chalcopyrite silver gallium selenide, cobalt incorporated on the silver sublattice, site fraction 1/8; DD-RSH-CAM (remark: doubtful: the moment doesn't fit the electron count, so bands are partly filled on this k-mesh); calculated widest band gap in the vicinity of the Fermi level: 1.456 eV; calculated energy of the lowest unoccupied state relative to the highest occupied state: 0.000 eV; total magnetic moment per cell: 2.5 μB; maximum site-projected spin moment: 2.702 μB; vs experiment: undoped AgGaSe2 (I-42d): band gap = 1.83 eV (direct)
LiCoC₄O₄ (space group P4̄3m), boron incorporated on the carbon sublattice, B doping level: 6.25%; DFT (r2SCAN); calculated widest band gap in the vicinity of the Fermi level: 2.527 eV; calculated energy of the lowest unoccupied state relative to the highest occupied state: 1.119 eV
Sr₂RuAgO₆ (space group R3), europium incorporated on the strontium sublattice (6-fold site), site fraction 1/8; hybrid DFT (HSE06) (remark: doubtful); calculated widest band gap in the vicinity of the Fermi level: 0.376 eV; calculated energy of the lowest unoccupied state relative to the highest occupied state: 0.000 eV
Sc₃NO₃ (space group P2₁/m); rev-vdW-DF2; calculated widest band gap in the vicinity of the Fermi level: 1.162 eV; calculated energy of the lowest unoccupied state relative to the highest occupied state: 1.162 eV
Ag4HgGe2S7 (space group Cc); PBE0; calculated widest band gap in the vicinity of the Fermi level: 2.329 eV; calculated energy of the lowest unoccupied state relative to the highest occupied state: 2.329 eV
GaAl₄BP₆ (space group P1), neutral phosphorus vacancy (site 4 of 6), cell size N_atoms = 24; revTPSS; calculated widest band gap in the vicinity of the Fermi level: 0.355 eV; calculated energy of the lowest unoccupied state relative to the highest occupied state: 0.000 eV
tetragonal strontium hafnate (space group I4/mcm), bismuth incorporated on the hafnium sublattice, site fraction 1/8; DD-r²SCANH; calculated widest band gap in the vicinity of the Fermi level: 2.401 eV; calculated energy of the lowest unoccupied state relative to the highest occupied state: 0.000 eV; vs experiment: undoped SrHfO3 (cubic perovskite, Pm-3m): band gap = 6.1 eV
Ga₃P₂As (space group Cc), neutral antisite arsenic on the gallium sublattice (site 2 of 3), cell size N_atoms = 36; DD-RSH-CAM (remark: doubtful); calculated widest band gap in the vicinity of the Fermi level: 0.838 eV
B-tantalum pentoxide, silver incorporated on the tantalum sublattice, site fraction 1/8; hybrid DFT (HSE06); calculated widest band gap in the vicinity of the Fermi level: 2.478 eV; calculated energy of the lowest unoccupied state relative to the highest occupied state: 1.643 eV; vs experiment: undoped Ta2O5 (Amm2): band gap = 4.0 eV (powder, diffuse reflectance)
Mg₂SiO₄ (magnesium orthosilicate) (space group P3̄m1), germanium incorporated on the magnesium sublattice (site 2 of 2), site fraction 1/12; r²SCAN+rVV10; calculated widest band gap in the vicinity of the Fermi level: 3.698 eV; calculated energy of the lowest unoccupied state relative to the highest occupied state: 3.698 eV; vs experiment: undoped Mg2SiO4 (forsterite, Pnma): band gap = 8.4 eV (single crystal)
monoclinic gallium(III) sulfide, antimony incorporated on the gallium sublattice (site 1 of 2), site fraction 1/24; hybrid DFT (HSE06); calculated widest band gap in the vicinity of the Fermi level: 2.463 eV; calculated energy of the lowest unoccupied state relative to the highest occupied state: 2.463 eV; vs experiment: undoped Ga2S3 (Cc): band gap = 3.2 eV
Te2Se, sheet; hybrid DFT (HSE06); calculated widest band gap in the vicinity of the Fermi level: 1.097 eV; calculated energy of the lowest unoccupied state relative to the highest occupied state: 1.097 eV